First-principles data

Calculations on orthorhombic Fe2MnAs2O10 (Fddd) with DFT (r2SCAN) yield a largest spin moment on one atom of 4.520 μB. Calculations on monoclinic PdPt3Se3Te (Pm) (lattice fixed to that of PdPt3S3Te) with MACE-MPA-0 (machine-learned potential) yield a lowest optical phonon at the zone centre (negative if imaginary) of 19.81 cm⁻¹. Calculations on RbAlO2 (Fd-3m) with DFT-PBEsol (remark: doubtful) yield a hole mass (harmonic mean over directions) of 1.719 m_e. Calculations on hexagonal HfCo6Ge4Si2 (P-6m2) with DFT (r2SCAN) yield a volume of 12.4 Å³/atom. Calculations on cubic iron (Fm-3m) with RPBE (remark: doubtful) yield an elastic constant C44 of 229.8 GPa, a Poisson's ratio (Hill average) of 0.241, a longitudinal speed of sound in a polycrystal of 7.450 km/s, a transverse speed of sound in a polycrystal of 4.354 km/s and an elastic Debye temperature of 654.5 K. Experiment gives Fe (Im-3m) a Poisson's ratio of 0.28 (welded), a longitudinal speed of sound of 5.95 km/s (polycrystal, 295 K), a transverse speed of sound of 3.26 km/s and a Debye temperature of 453 K (calorimetric, fitted to heat capacity curve). With DFT-PBEsol, we obtain for Au2C (P42/mnm) an energy of formation of 1.40 eV/atom. Calculations on IrCo2Ga3 (P4/mmm) with DFT-PBEsol yield a net moment of 0.09 μB/atom. With WC+SOC, we obtain for trigonal WSnTe4 (P3m1) a calculated band gap of 0.00 eV. Calculations on hcp copper with DFT-PBE yield a density of states within about 0.2 eV of the Fermi level of 0.323 states/eV per atom and a mean Fermi velocity of 9.960 10⁵ m/s. With DFT (r2SCAN), we obtain for tetragonal YSbO4 (I4_1/amd) a density of 5.172 g/cm³, a mean distance to the nearest neighbour of 1.946 Å, a lattice constant a of 7.227 Å, a lattice constant c of 6.754 Å and a mean distance from the Sb site to its 4 nearest neighbours of 1.878 Å. With DFT (LDA), we obtain for rhombohedral GaAlB3N5 (R3m) a calculated smallest direct gap of 3.451 eV. Calculations on SrHfBi2Sb4 (P4/mmm) (+3% biaxial strain in the (001) plane) with DFT-PBE (remark: doubtful) yield a density of states at the Fermi level of 0.542 states/eV per atom. With DFT-PBE, we obtain for delta2-molybdenum mononitride a volume of 10.0 Å³/atom. In experiments on MoN (P63mc), the volume is 10.01 Å³/atom (diffraction). With HSE06@PBE, we obtain for orthorhombic In3P2As (Pmm2) a calculated band gap of 0.86 eV. Calculations on VF2Cl (P4/mmm) (+1.5% biaxial strain in the (110) plane, other dimensions held) with DFT-PBE (remark: doubtful) yield an energy relative to the unstrained cell of 4.669 meV/atom. With DFT (r2SCAN), we obtain for Ru6Ge2Si (P-6) (+1% biaxial strain in the (0001) plane) a density of states within about 0.2 eV of the Fermi level of 0.722 states/eV per atom. With MACE-MPA-0 (machine-learned potential), we obtain for orthorhombic Pt3NiCu8 (Pmmm) (under uniaxial strain of -0.75% in the [100] direction) an energy relative to the unstrained cell of 0.194 meV/atom and a uniaxial stress, positive in tension of -0.630 GPa. With DFT (LDA), we obtain for layered Li2MnO3 (C2/m) (P = 6 GPa) a net moment of 0.00 μB/atom. With DFT-PBE, we obtain for orthorhombic HfWSbP (Imm2) ((001) in-plane biaxial strain of +2.4%) (remark: doubtful) a mean Fermi velocity of 3.586 10⁵ m/s. Calculations on trigonal MgZnO2 (P3m1) ((10-10) in-plane biaxial strain of +1%) with PET-OMAD-S+D3(BJ) (machine-learned potential) yield an energy relative to the unstrained cell of 1.111 meV/atom and a mean in-plane stress, positive in tension of 1.556 GPa. Calculations on B3 aluminum phosphide (under uniaxial strain of +0.8% in the [110] direction) with DFT-PBEsol yield a density of 2.346 g/cm³, a mean distance to the nearest neighbour of 2.368 Å, a shortest distance from Al to its first shell of neighbours of 2.368 Å, a longest distance from Al to its first shell of neighbours of 2.373 Å and a mean transverse strain of -0.212 %. Experimentally, unstrained AlP (F-43m) has a density of 2.424 g/cm³. With MACE-MPA-0+D3(BJ) (machine-learned potential), we obtain for rhombohedral As4S3Te3 (R3m) an energy of formation of -0.08 eV/atom. With MACE-MPA-0 (machine-learned potential), we obtain for trigonal Li3Ag3PAs (P3m1) a volume of 17.2 Å³/atom. With DFT (LDA), we obtain for monoclinic SnGe3S4 (Pm) (remark: doubtful) a mean electron mass of 0.24 m_e.